| Formula | Symmetry | Case | Method | Remark | Result | experimental value |
|---|---|---|---|---|---|---|
| PtAu | Pm-3m | - | PET-OMat-S (machine-learned potential) | without LO-TO splitting | highest optical phonon frequency at Γ 142 cm⁻¹ | - |
| Zn2SeTe | P3m1 | - | LDA | - | electron effective mass m* 0.09 mₑ | - |
| NbW4 | I4/mmm | - | r2SCAN | - | unit-cell edge length a 3.187 Å; lattice parameter c 16.01 Å; calculated density 16.91 g/cm^3; ⟨d_NN⟩ 2.747 Å | - |
| CsScCdCl6 | P312 | - | GAM | doubtful: it includes the strain energy of another functional's geometry | ΔH_f -1.74 eV per atom | - |
| NaHF | C2/m | - | r2SCAN | - | cell volume per atom 12.4 Å³ per atom | - |
| K | Im-3m | -1% biaxial strain in the (001) plane | HSE06 | - | DOS near E_F (about ±0.2 eV) 0.652 states/eV per atom; average electron speed at the Fermi level 9.647 10⁵ m/s | - |
| Ca2PbSe3 | P-3m1 | - | PET-OMAD-S (machine-learned potential) | - | Hill shear modulus 30.30 GPa; VRH Young's modulus 75.18 GPa; C11 83.97 GPa; C12 25.48 GPa; C13 33.69 GPa; C33 81.00 GPa | - |
| CGe9Si2 | P3m1 | - | r2SCAN | - | calculated density 4.867 g/cm^3; ⟨d_NN⟩ 2.322 Å; unit-cell edge length a 3.855 Å; lattice parameter c 19.14 Å; average nearest-neighbor distance at the 4-coordinate C site 2.229 Å | - |
| NbVC | Cmmm | - | r²SCAN-L | doubtful: it includes the strain energy of another functional's geometry | ΔH_f -0.49 eV per atom | - |
| Rb2HfBr6 | Fm-3m | lattice parameters set to Rb2HfCl6 values | r2SCAN | - | computed direct gap E_g,dir 3.364 eV | - |
| In3Al2As2P3 | Imm2 | - | HSE06 | - | computed direct gap E_g,dir 1.613 eV | - |
| Pb3SnTe4 | R-3m | - | optB88-vdW | - | ΔH_f -0.39 eV per atom | - |
| LaYLuAlO6 | R3 | - | SevenNet-l3i5 (machine-learned potential) | - | cell volume per atom 12.7 Å³ per atom | - |
| Ba2ZnH6 | P-3m1 | +2.4% (0001) biaxial strain, out-of-plane dimension fixed | HSE06 | - | computed electronic band gap 2.38 eV | - |
| K2CaCdP2 | P-4m2 | - | PBEsol | - | bulk elastic modulus 31 GPa | - |
| Cu2HgGeSe3Te | Cm | - | optB88-vdW | - | DOS near E_F (about ±0.4 eV) 0.154 states/eV per atom | - |
| Sc2Si3Ge | R-3m | lattice parameters set to Sc2Al3Ge values | r2SCAN | - | direction-averaged ω_p 5.901 eV; bare in-plane plasma frequency ω_p,ab 5.949 eV; c-axis Drude plasma frequency 5.804 eV; bulk resistivity × MFP, directional mean 7.270 10⁻¹⁶ Ω m²; in-plane ρ_0 × λ (⊥ c) 7.302 10⁻¹⁶ Ω m²; c-axis resistivity–mean free path product 7.206 10⁻¹⁶ Ω m² | - |
| BiSbSeTe2 | P2/m | +1.5% uniaxial strain along [010] | HSE12 | - | computed electronic band gap 0.58 eV | - |
| Al5As2P3 | R3m | +1.5% (0001) biaxial strain, out-of-plane dimension fixed | DD-r²SCANH | - | computed electronic band gap 2.34 eV | - |
| Pd2InGa | P4/mmm | - | PBEsol | - | cell volume per atom 15.8 Å³ per atom | - |
| GeAlSbSe | P3m1 | - | HSE06+D3(BJ) | - | ΔH_f -0.32 eV per atom | - |
| V8Rh | I4/mmm | +1.2% uniaxial deformation along [001] | PET-OMat-S (machine-learned potential) | - | frequency of the lowest Γ-point optical mode (negative values denote imaginary frequencies) 141.5 cm⁻¹ | - |
| FeB | Cmcm | shear strain of +2.25% between the [100] and [001] directions | LDA | - | magnetic moment 0.68 μ_B/atom | unstrained FeB (FeB type, Pnma): saturation moment per atom = 0.56 μB (bulk magnetic measurements) |
| Sr2Al3Ga5S14 | P1 | - | r2SCAN | - | cell volume per atom 24.5 Å³ per atom | - |
| AlB2-type ScB2 | P6/mmm | +1.6% biaxial strain in the (0001) plane | PBEsol | without LO-TO splitting | highest optical phonon frequency at Γ 727 cm⁻¹ | - |
| Mg6LaTi | P4/mmm | - | BLYP | not the ground state | ΔH_f 0.05 eV per atom | - |
| Cu2Ga2Se3S | C2 | P = 2 GPa | r²SCAN+rVV10 | - | cell volume per atom 20.2 Å³ per atom | - |
| BaMgAl | I4/mmm | +2% uniaxial deformation along [110] | r2SCAN | without LO-TO splitting | highest optical phonon frequency at Γ 288 cm⁻¹ | - |
| MgYPdAg | F-43m | - | PBEsol | - | C13 72.40 GPa; C33 114.5 GPa; C44 20.55 GPa; bare in-plane plasma frequency ω_p,ab 5.984 eV; c-axis Drude plasma frequency 5.965 eV; in-plane ρ_0 × λ (⊥ c) 9.483 10⁻¹⁶ Ω m² | - |
| Ag3SO4F | P-43m | -2% uniaxial deformation along [110] | SevenNet-l3i5 (machine-learned potential) | without LO-TO splitting | highest optical phonon frequency at Γ 959 cm⁻¹ | - |
| PbTe | P63/mmc | biaxial ε_∥ = -2.4%, (11-20) plane | LC-ωPBE+SOC | - | cell volume per atom 33.3 Å³ per atom | unstrained PbTe (Fm-3m): volume = 33.73 Å³/atom (diffraction) |
| YScV2O8 | I-4 | biaxial ε_∥ = -1.5%, (001) plane | DD-r²SCANH | - | computed electronic band gap 4.65 eV | - |